Calculated properties

When zinc-blende BP (F-43m) (uniaxially strained by -3% along [111]) is calculated with PBEsol on HSE06 bands+SOC, the directionally averaged electron mobility at room temperature is 583.7 cm²/(V s), the electron mobility along the stress direction at room temperature is 330.8 cm²/(V s), the average μ_e perpendicular to the stress direction at room temperature is 710.1 cm²/(V s), the direction-averaged hole drift mobility at room temperature is 4197 cm²/(V s), the μ_h along the stress axis at room temperature is 7968 cm²/(V s) and the μ_p (⊥ stress, avg., 300 K) is 2312 cm²/(V s). Experiment gives unstrained BP (F-43m) an electron mobility of 120 cm²/(V s) (300 K, drift mobility, purest material). Experiment gives unstrained BP (adamantine, F-43m) a hole mobility of 500 cm²/(V s) (300 K, Hall mobility).

We ran DFT (PBEsol) on AlBAs2 (P-4m2) (uniaxially strained by +0.5% along [100]) and found that its volume per atom is 18 Å³/atom.

When AlGa2N3 (P3m1) ((0001)-plane biaxial strain: +3%) is calculated with DFT (PBE), the theoretical lowest direct bandgap is 1.751 eV. As measured, AlGa2N3 (alloy, P63mc) has a band gap of 4.09 eV (film, photoluminescence peak).

When hcp Y (P63/mmc) (+1.5% biaxial strain in the (0001) plane, other dimensions held) is calculated with MEAM (force field) (remark: without LO-TO splitting), the highest phonon wavenumber at q = 0 (without LO–TO splitting) is 133 cm-1.

When SnHfS4 (I-4) is calculated with GLLB-SC, the theoretical energy band gap is 2.9 eV.

We ran DFT (PBEsol) on rock-salt ScP (at 4 GPa) and found that its cell length a is 5.187 angstrom, its ρ is 3.613 g cm⁻³, its nearest-neighbor distance averaged over all atoms is 2.594 angstrom, its shortest center-to-vertex distance in the P coordination polyhedron is 2.594 angstrom, its maximum distance from P to its first-shell neighbors is 2.594 angstrom and its ΔV/V is -3.521 %. As measured, ScP (Fm-3m) at ambient pressure has a density of 3.28 g/cm³ (X-ray). As measured, ScP (NaCl type, Fm-3m) at ambient pressure has a = 5.312 Å.

We ran TPSS on CuBr (P63mc) (on the lattice of CuCl) and found that its m_h* (harmonic average over directions) is 0.548 m_0. Measurements on unstrained CuBr (F-43m) find a hole mass of 1.4 m_e (weighted average).

When zinc-blende InP (F-43m) (uniaxially strained by -1% along [111]) is calculated with GFN1-xTB (tight binding), the strain-induced change in total energy is 0.706 meV atom⁻¹ and the longitudinal stress in uniaxial tension (+) or compression (−) is -0.856 GPa.

When BeCa2N2 (I4/mmm) is calculated with DFT (PBEsol), the elastic modulus C33 is 228.5 GPa, the elastic modulus C44 is 18.50 GPa, the Poisson's ratio from the Hill-averaged bulk and shear moduli is 0.300, the polycrystalline P-wave velocity is 7.379 km s⁻¹, the polycrystalline shear wave velocity is 3.944 km s⁻¹ and the Θ_D (elastic) is 541.8 K.

When L12 Pd3La ((001)-plane biaxial strain: -3.6%) is calculated with r2SCAN meta-GGA, the in-plane ρλ product is 19.14 10⁻¹⁶ Ω m², the ρλ along the c-axis is 17.68 10⁻¹⁶ Ω m², the strain-induced change in total energy is 27.61 meV atom⁻¹ and the average in-plane normal stress (+ tensile, − compressive) is -7.469 GPa.

When CuBa2O2Br (R-3m) is calculated with HSE06 hybrid DFT, the theoretical lowest direct bandgap is 3.872 eV.

When BN (P-6m2) is calculated with HSE06@PBE, the theoretical lowest direct bandgap is 5.837 eV. As measured, BN (hexagonal (layered), P63/mmc) has a smallest direct gap of 6.42 eV (film, 300 K, photocurrent excitation spectroscopy).

When TiZr3N4 (Pm-3m) is calculated with r2SCAN meta-GGA, the formation energy is -1.9 eV/atom.

We ran PET-OMAD-S (machine-learned potential) on cubic antiperovskite Ca3NBi (remark: without LO-TO splitting) and found that its highest phonon wavenumber at q = 0 (without LO–TO splitting) is 312 cm-1.

We ran DFT (PBEsol) on rock-salt NaBr (Fm-3m) (+2% uniaxial strain along [001]) and found that its strain-induced change in total energy is 0.916 meV atom⁻¹ and its longitudinal stress in uniaxial tension (+) or compression (−) is 0.778 GPa.

When MoP (P-6m2) (uniaxially strained by +1.6% along [0001]) is calculated with PET-OMAD-S (machine-learned potential), the volume per atom is 14 Å³/atom. Experimentally, unstrained MoP (P-6m2) has a volume of 14.35 Å³/atom (diffraction).

When delafossite RhCuO2 is calculated with rSCAN, the m_h* (harmonic average over directions) is 2.078 m_0.

When zinc-blende SiGe (F-43m) ((001)-plane biaxial strain: -0.5%) is calculated with DFT (PBEsol), the volume per atom is 21 Å³/atom.

When diamond cubic Si (at 2 GPa) is calculated with PBE0@PBE, the theoretical lowest direct bandgap is 3.924 eV. Experimentally, Si (Fd-3m) at ambient pressure has a smallest direct gap of 3.4 eV (298 K, at Γ).

When ZnCdSe2 (P-4m2) is calculated with DFT (PBE), the theoretical lowest direct bandgap is 0.847 eV. Experiment gives ZnCdSe2 (alloy, F-43m) a band gap of 2.1 eV (experimental value quoted from Adachi's 2009 compilation).

We ran DFT (PBEsol) on TiSiCN (P4/mmm) and found that its elastic modulus C13 is 143.9 GPa, its elastic modulus C33 is 432.5 GPa, its elastic modulus C44 is 115.1 GPa, its Poisson's ratio from the Hill-averaged bulk and shear moduli is 0.233, its polycrystalline P-wave velocity is 9.627 km s⁻¹ and its polycrystalline shear wave velocity is 5.678 km s⁻¹.

When TiGe (P63mc) (on the lattice of SnGe) is calculated with SCAN, the theoretical lowest direct bandgap is 0.780 eV.

When xenotime-type LuAsO4 is calculated with DFT (PBEsol) (remark: doubtful), the ⟨d_NN⟩ (As site, 4-fold coordination) is 1.708 angstrom.

When InAl (P4/mmm) is calculated with r2SCAN meta-GGA, the ρ is 5.531 g cm⁻³, the nearest-neighbor distance averaged over all atoms is 3.035 angstrom, the mean bond length at the In site for 12-fold coordination is 3.114 angstrom and the mean bond length at the Al site for 12-fold coordination is 3.114 angstrom.